Mg5ZnO6 (No. 164) was studied in PBE (remark: doubtful: it includes the strain energy of another functional's geometry), where its formation energy equals -2.45 eV per atom.
Within LDA, VTa3Si4 (Pmm2) is found to have a formation energy of -0.33 eV per atom.
gallium antimonide (No. 63) was studied in PBEsol, where its formation energy equals 0.00 eV per atom. As measured, GaSb (F-43m) has a formation enthalpy of -41.9 kJ/mol, or -0.217 eV per atom.
Within PBE, In2GaP3 (Cmc21) is found to have a formation energy of -0.28 eV per atom.
TiWCoAl5 (No. 123) was studied in LDA, where its formation energy equals -0.20 eV per atom.
Within SevenNet-0 (machine-learned potential), InNaO (No. 123) is found to have a formation energy of -0.97 eV per atom.
Within PBE, Hf2Ti2NbN5 (No. 160) is found to have a formation energy of -1.58 eV per atom.
Within MACE-MPA-0 (machine-learned potential), PtNiAlAs (No. 31) is found to have a formation energy of -0.50 eV per atom.
Within MACE-MPA-0 (machine-learned potential), a 2D form of ordered Sn0.5Ge0.5Se2 is found to have a formation energy of -0.23 eV per atom.
Within PBEsol, ZrGe3O8 (No. 13) (P2/c-type order, 25% pairs of dissimilar atoms) is found to have a formation energy of -2.10 eV per atom.
ScAl3O6 (No. 6) was studied in PBE, where its formation energy equals -2.92 eV per atom.
Within TPSS, Cr2OSI2 (Pmm2) (remark: doubtful: it includes the strain energy of another functional's geometry) is found to have a formation energy of -0.76 eV per atom.
NbW2Si6 (C222) was studied in RPBE (remark: doubtful: it includes the strain energy of another functional's geometry), where its formation energy equals -0.33 eV per atom.
Within LDA, Be2Zn2S3Se (No. 156) (remark: doubtful: it includes the strain energy of another functional's geometry) is found to have a formation energy of -0.93 eV per atom.
Y2PbSnO6 (No. 155) was studied in MACE-MPA-0+D3(BJ) (machine-learned potential), where its formation energy equals -2.46 eV per atom.
Within PBE+U, Li2VCrO4 (No. 15) is found to have a formation energy of -2.44 eV per atom.